Simulation summary

Nb
functional: r2SCAN+D3(BJ)-ATM
cell volume per atom: 17.8 Å³/atom
experiment: volume = 18.07 Å³/atom (diffraction)

TaNb3N4 (space group Pmm2)
functional: MACE-MPA-0 (machine-learned potential)
cell volume per atom: 10.9 Å³/atom

MnFe3Pt2Ni2 (space group Amm2)
functional: DFT (PBEsol)
cell volume per atom: 12.4 Å³/atom

HfScV2Al4Sb4 (space group C222), 1 + 1 superlattice
functional: MACE-MPA-0 (machine-learned potential)
cell volume per atom: 19.4 Å³/atom

Li4In2SbAs (space group Pmma), 2 + 2 superlattice
functional: DFT (PBEsol)
cell volume per atom: 18.6 Å³/atom

SnGeTeSe (space group Cm), 2 + 2 superlattice
functional: DFT (LDA)
cell volume per atom: 26.2 Å³/atom

KAgTa2O6 (space group P4/mmm), 2 + 2 superlattice
functional: MACE-MPA-0 (machine-learned potential)
cell volume per atom: 13.0 Å³/atom

LiBiTiSnO6 (space group R3), 2 + 2 superlattice
functional: DFT (r2SCAN)
cell volume per atom: 12.0 Å³/atom

IrPt (space group R-3m), 1 + 1 superlattice
functional: PW91
cell volume per atom: 15.1 Å³/atom

CoCuAs2P2 (space group P1), 4 + 4 superlattice
functional: DFT (LDA)
cell volume per atom: 15.2 Å³/atom

Al3PAsSb (space group P3m1)
functional: DFT (PBEsol)
cell volume per atom: 24.1 Å³/atom

AgCu3Ni2AlSn (space group Pmm2), 2 + 2 superlattice
functional: DFT (r2SCAN)
cell volume per atom: 13.4 Å³/atom

HfZrCN (space group P3m1), 3 + 3 superlattice
functional: PET-MAD-S 1.6 (machine-learned potential)
cell volume per atom: 12.3 Å³/atom

Zn2Cd2S2TeSe (space group Fmm2), 1 + 1 superlattice
functional: DFT (PBEsol)
cell volume per atom: 24.8 Å³/atom

anatase-type SnO2 (space group I4_1/amd)
functional: RPBE
cell volume per atom: 14.4 Å³/atom
experiment: SnO2 (P42/mnm): volume = 11.91 Å³/atom (diffraction)

Cd2SSe (space group C2/m)
functional: PET-OMat-S (machine-learned potential)
cell volume per atom: 22.4 Å³/atom

Cs2IBr (space group Pmmm), 3 + 3 superlattice
functional: PET-OMat-S (machine-learned potential)
cell volume per atom: 46.9 Å³/atom

SrSeO3 (space group P21/m)
functional: MACE-MPA-0 (machine-learned potential)
cell volume per atom: 16.2 Å³/atom
experiment: volume = 15.29 Å³/atom (295 K, diffraction)

PtAu (space group P4/mmm), 1 + 1 superlattice
functional: WC
cell volume per atom: 16.3 Å³/atom

InAlSbAs (space group P3m1), 3 + 3 superlattice
functional: DFT (PBEsol)
cell volume per atom: 28.6 Å³/atom

SnGeSe2 (space group Cm)
functional: DFT (PBE)
cell volume per atom: 25.8 Å³/atom

Fe4Co2AgAu (space group Pmmm), 1 + 1 superlattice
functional: PET-OMat-S (machine-learned potential)
cell volume per atom: 13.3 Å³/atom

CdMgZn2Se4 (space group P-42m)
functional: DFT (PBE)
cell volume per atom: 25.9 Å³/atom

CdHgSSe (space group R3m)
functional: PBE+D3(BJ)
cell volume per atom: 27.3 Å³/atom